DFT results

In2AlAs2Sb (11-20) surface in #156, 8.6 Å thick film by PBEsol => calculated VBM–CBM gap 0.97 eV
1T-hafnium disulfide, two-dimensional (2D) nanosheet, layer number N = 1 by PET-MAD-S 1.6 (machine-learned potential) (remark: doubtful: it includes the strain energy of another functional's geometry) => E_form -1.82 eV atom⁻¹
MgMnS2 (010) surface in #8, 7.3 Å thick film by PBE (remark: not the ground state) => ionisation energy 5.05 eV
magnesium metavanadate in #12 by mBJ => calculated width of the largest electronic gap close to E_F 3.221 eV, calculated highest occupied to lowest unoccupied eigenvalue gap 3.221 eV
wurtzite cadmium telluride (11-20) surface in #186, 7.0 Å thick film by GLLB-SC => calculated minimum vertical band gap 3.037 eV [experimental value: CdTe (P63mc): band gap 1.47 eV (film, UV-Vis absorption)]
silica (010) surface in #9, 13.1 Å thick film by MACE-MPA-0 (machine-learned potential) => surface energy per unit area 1.69 J m⁻² [experimental value: SiO2 (amorphous): mean surface energy 0.259 J/m² (296 K, surface enthalpy, dried precipitated silica gel, heat of solution calorimetry)]
VSnS4 in #12, two-dimensional (2D) nanosheet, 2 ML by r2SCAN+rVV10 => cleavage energy 0.28 J m⁻²
HgTaO3 in #221 by PBE (remark: doubtful) => density of states N(E) averaged over approximately E_F ± 0.4 eV 0.292 states/eV per atom
InGaP2 in P3m1, (11-20) surface, 4.0 Å film by AM05 => ionisation energy 5.47 eV
SrCu2N2 (110) surface in #10, 12.5 Å thick film by PBE => surface energy per unit area -0.05 J m⁻²
NbSSe, sheet by PBE (remark: doubtful) => density of states N(E) averaged over approximately E_F ± 0.4 eV 0.522 states/eV per atom
Sr2SnRuO6 in I4/m by TPSS => density of states N(E) averaged over approximately E_F ± 0.4 eV 0.326 states/eV per atom, electron spin polarization in an energy window around E_F -93.69 %, maximum spin magnetic moment on a single atom 1.394 μ_B
SnGe3 in #156, Al_Ge center (site 3 of 9), sublattice concentration 1/27 by r2SCAN => calculated width of the largest electronic gap close to E_F 0.203 eV, calculated highest occupied to lowest unoccupied eigenvalue gap 0.000 eV
WMo (110) surface in #67, 6.4 Å thick film by PBE+rVV10L => workfunction 4.39 eV
Hf4Nb2C3N3 in Pm by r2SCAN+rVV10 => density of states N(E) averaged over approximately E_F ± 0.4 eV 0.232 states/eV per atom
InGaPSb (11-20) surface in #160, 4.2 Å thick film by SevenNet-l3i5 (machine-learned potential) => surface energy per unit area 0.26 J m⁻²